Compound	Symmetry	Case	Functional	Cell volume per atom [Å^3/atom]	measured
WRh3	No. 139	at 5 GPa	r²SCAN	13.9	WRh3 (P63/mmc) at ambient pressure: volume = 14.00 Å³/atom (diffraction)
GeSi3O8	Pmmm	-	r²SCAN	8.2	-
Al5P2As3	R3m	-	r²SCAN	21.9	-
K2Ag2SeTe	P-6m2	-	LDA	27.0	-
ordered Ta0.5Nb1.5GaB	No. 8	-	PET-OMat-S (machine-learned potential)	15.4	-
La2Y2O4TeSe	No. 38	+2% biaxial strain in the (001) plane	MACE-MPA-0+D3(BJ) (machine-learned potential)	19.9	-
MgGeAs2	No. 33	-	HSE06	24.8	-
W2IrPt	Pmm2	-	r2SCAN+SOC	15.0	-
In2O3	No. 194	-	BLYP	14.7	In2O3 (R-3c): volume = 12.61 Å³/atom (diffraction)
In5NP4	No. 160	-	r²SCAN	23.6	-
Cu2SnS3	Cc	-	LDA	19.3	volume = 20.11 Å³/atom (diffraction)
Mo2AuC	No. 194	-	PET-OMAD-S (machine-learned potential)	13.6	-